Computed values

Li7AlNb2O10 in P-1, (01-1) surface | r²SCAN (remark: may be polar) | surface energy σ 1.1 J/m²
Li₃Ti₃V₅Co₈Si₈ in Pmm2 | r²SCAN | bulk elastic modulus 187 GPa
hexagonal tungsten carbide in P6̄m2 | r²SCAN | volume per atom 10 Å^3/atom; vs experimental value: volume 10.32 Å³/atom (diffraction)
W₂NiOsB₂ in Pmn2₁ | r²SCAN | enthalpy of formation -0.2 eV/atom
Ni₅BeGa₂B₂ in P4/mbm | r²SCAN | volume per atom 10 Å^3/atom
Sc3TaMo4O20 in P-1 | r²SCAN+U | shear modulus 26 GPa | Young's modulus E 62 GPa
Ca₂Pt(OH)₂S₂ in C2/m | r²SCAN | ΔE vs. competing phases 59 meV per atom
Pb₃Zr₂TiO₁₂ in P2/c, (010) face | r²SCAN+rVV10 (remark: about 0.9 eV less on a face of like energy) | IE (semilocal DFT) 7.65 eV | CBM depth below vacuum (semi-local functional) 6.52 eV
Ga8Ti8O27S in P1 | HSE | computed VBM–CBM gap 4.1 eV
Zr₃NbMoMnGe₃ in Pmn2₁ | r²SCAN | magnetic moment per atom 0.0 Bohr magnetons per atom
Ba₃Ca₄H₁₂Cl₂ in P6̄ | r²SCAN | volume per atom 16 Å^3/atom
CO₂ (carbon dioxide) in P4₂/mnm | r²SCAN | ε_elec from r2SCAN 2.03
orthorhombic ZnSiN2 in Pna21, interstitial Zn | r²SCAN, against HSE06's band edges | defect donor level below the conduction band edge 1.03 eV | energy separation between the deepest defect level and the nearest band edge 1.24 eV
Ti₃B₁₆O₆N₁₆ in P3̄ | r²SCAN | enthalpy of formation -1.8 eV/atom
InAlS₃ in Cmc2₁ | r²SCAN+rVV10 | computed smallest direct gap 2.58 eV
La₂NdO₄ in P3m1 | r²SCAN | enthalpy of formation -3.3 eV/atom